PdPt3Si4 [P-1], -4.5% uniaxial strain along [100] by HSE06 hybrid DFT => volume 14.6 Å³ per atom
BiFeO3 [P4mm], +1.5% uniaxial strain along [100] by rev-vdW-DF2 => volume 13.2 Å³ per atom; vs measured: unstrained BiFeO3 (R3c): volume 12.36 Å³/atom (296 K, diffraction)
CaMn2As2 [No. 164] by PET-OMat-S (machine-learned potential) (remark: not the ground state) => volume 19.4 Å³ per atom
AuGeSb [No. 216], ε_[110] = +2%, uniaxial by r2SCAN-L => volume 24.0 Å³ per atom
Hf4Si2CP [No. 164] by SOGGA => volume 16.3 Å³ per atom
Ba3ZnAs2O [P4/mmm], at 0.5 GPa by HSE06 hybrid DFT => volume 32.9 Å³ per atom
antiperovskite FeCo3N, ε_[110] = +1.2%, uniaxial by PET-OMat-S (machine-learned potential) => volume 10.4 Å³ per atom
TiSOCl6 [P-1], at 3 GPa by r2SCAN+D3(BJ) => volume 21.0 Å³ per atom